First-principles data

At the LDA level, B19 WIr (-2.25% equibiaxial strain in (010), other strain components zero) shows a calculated electronic band gap of 0.00 eV.
Experimentally, LiO (P63/mmc) has an optical gap of 3.0 eV (powder, 295 K, UV/Vis diffuse reflectance). According to HISS, lithium peroxide (LiO) (space group C2/m, no. 12) has a calculated electronic band gap of 6.08 eV.